Computed values

BaZn2Ga2 in I4/mmm, #139, spin-orbit: if heavy by r²SCAN -> ω_log (r2SCAN, with any SOC correction) 9.5 meV, London magnetic penetration depth of the defect-free crystal (r2SCAN plus any SOC correction) 46 nm, ξ0 (clean limit, r2SCAN + any SOC correction) 423 nm, relative width of the superconducting gap distribution on the Fermi surface in r2SCAN, with any spin-orbit coupling correction 27 %, product λ⟨ω²⟩ of EPC constant and mean square phonon frequency in r2SCAN, with any SOC correction 96 meV²
BaCeN2 in R-3m, #166 by r²SCAN -> magnetic moment per atom 0.00 μB per atom
alpha-ruthenium tetraphosphide by r²SCAN -> volume 15.5 Å³ per atom; vs experimental value: RuP4 (P-1): volume = 15.44 Å³/atom (diffraction)
Ca3AuN in Pm-3m, temperature: 300 by PET-MAD, anharmonic (SCPH), on a structure that the potential relaxed and DFT didn't -> lowest static phonon frequency in the supercell at 300 K (SCPH, machine-learned potential) -33 cm^-1, static frequency of the softest cell-doubling mode at 300 K (SCPH, machine-learned potential) -33 cm^-1, σ^A (300 K, SCPH, MLIP, incl. zero-point motion) 0.38, temperature above which the structure is dynamically stable by SCPH with a machine-learning interatomic potential 1880 K, MLIP-based SCPH anharmonicity σ at T = 300 K excluding zero-point fluctuations 0.39
Mg2SeS in R3m, temperature: 300 by r²SCAN -> largest principal value of the r2SCAN BTE lattice thermal conductivity tensor at 300 K 22.72 W m⁻¹ K⁻¹, direction-averaged phonon thermal conductivity of the isotopically pure crystal at 300 K from the Boltzmann transport equation with r2SCAN 21.72 W m⁻¹ K⁻¹, τ_4ph⁻¹/τ_tot⁻¹ for heat-carrying modes (r2SCAN-BTE, T = 300 K) 10.5 %, phonon mean free path at 50% cumulative lattice thermal conductivity at 300 K (BTE, r2SCAN) 79.3 nm, κ_lat along the a axis at 300 K from the phonon Boltzmann equation in r2SCAN 22.72 W m⁻¹ K⁻¹, phonon thermal conductivity along b at 300 K from r²SCAN Boltzmann transport calculations 22.72 W m⁻¹ K⁻¹
ScAsS (1 0 1) surface in Pnma, #62 by r²SCAN -> γ_surf 0.92 J/m2
KGeNbO5 (0 0 1) surface in Pnma, #62 by r2SCAN+rVV10 -> γ_surf 0.41 J/m2
Sc6C2O2N in C2/m by PBEsol -> electrical resistivity of a square nanowire 8 nm wide at 300 K 34.0 micro-ohm cm
HfTa8Pt8AuGa9 in P31m by r²SCAN -> heat of formation -0.67 eV/atom
HfSiAs in P4/nmm, #129 by r²SCAN -> shear modulus G 87 GPa, Young's modulus 213 GPa
NaCa2Ga2N2F in Cmcm, #63 by r²SCAN -> incompressibility 71 GPa
LiAgSe in R-3m by r2SCAN+D4 -> heat of formation -0.73 eV/atom
Lu5YN6 in C2/m, #12, temperature: 300, grain: 50 by r²SCAN -> r2SCAN BTE lattice thermal conductivity along c at 300 K 15.13 W m⁻¹ K⁻¹, bulk-normalised phonon thermal conductivity κph/κph,bulk at grain size d = 50 nm and T = 300 K (r2SCAN) 47 %
Cd3Ga2Si2As2P2S4 in Pc, #7 by r²SCAN -> heat of formation -0.55 eV/atom
ordered In0.4Al0.6Sb in I-4m2, #119 by r2SCAN+rVV10 -> shear modulus G 28 GPa, Young's modulus 71 GPa
Li4B3C5 in Pmm2, #25 by phonons alone in r2SCAN, at 300 K -> electronic mean free path ℓ at T = 300 K calculated with r²SCAN 33.1 nm
Na3AlF6 in R3 by r²SCAN -> volume 11.9 Å³ per atom; vs experimental value: Na3AlF6 (P21/c): volume = 11.79 Å³/atom (295 K, diffraction)
Cu3AsS3 in P213 by r²SCAN -> heat of formation -0.22 eV/atom; vs experimental value: Cu3AsS3 (phase not stated): formation enthalpy = -163.9 kJ/mol (298 K, EMF)
ErZr2TaRu4 (1 0 0) surface in P4/mmm, #123 by r²SCAN -> γ_surf 2.19 J/m2
LuHfRhIr in F-43m, #216 by LDA -> incompressibility 190 GPa
molybdenum diselenide in P-6m2, #187, carriers: electrons by HSE06 with spin-orbit coupling where it matters, over all directions -> me* 0.69 m₀; vs experimental value: MoSe2 (P63/mmc): electron mass = 0.8 m_e (monolayer)
rock-salt CaO in Fm-3m by PBE0 -> theoretical band-gap energy 6.05 eV; vs experimental value: band gap = 7.0 eV
SrHg3Ti4O12 in R-3, #148 by r2SCAN with the gap of HSE06, with independent particles -> k_film(633 nm) 0.00, refractive index n of the film at 633 nm 2.52
NaLuMg6S8 in P-3m1 by HSE06 -> theoretical band-gap energy 3.77 eV
FeCoNiGa in F-43m, #216 by r²SCAN -> magnetic moment per atom 1.35 μB per atom
ordered SiTe0.5S1.5 in P2221, #17 by r2SCAN+rVV10 -> shear modulus G 22 GPa, Young's modulus 52 GPa
VBO4 in P21, #4 by r²SCAN -> theoretical band-gap energy 3.28 eV
DyCu2BS4 in P3121, #152 by HSE06 (remark: 4f levels left out) -> theoretical minimum direct band gap 2.01 eV
SrHfV2O8 in C2/c, #15 by Boltzmann equation in r2SCAN+U -> coherence fraction κC/κL at 300 K (r2SCAN+U, BTE) 30.71 %, κ_lat anisotropy ratio (max/min) at 300 K from BTE calculations using r2SCAN with a Hubbard U correction 1.60, lowest directional κL at 300 K (r2SCAN+U, phonon BTE) 0.97 W m⁻¹ K⁻¹, r2SCAN+U average phonon linewidth-to-frequency ratio at 300 K 5.3 %, average κ_lat (r2SCAN+U, 300 K) 1.24 W m⁻¹ K⁻¹
Sc6RuN4 in I4/mmm, #139 by r²SCAN -> ρ(300 K) for 8 nm × 8 nm wire from r2SCAN 30.0 micro-ohm cm
Ti4NbC3N2 in R-3m, #166, spin-orbit: if heavy by r2SCAN with the coupling to phonons -> γ (r2SCAN, with SOC correction if any) 9.77 mJ/(mol K²)
Ga2Ti2O7 in C2/m, #12 by r²SCAN -> incompressibility 154 GPa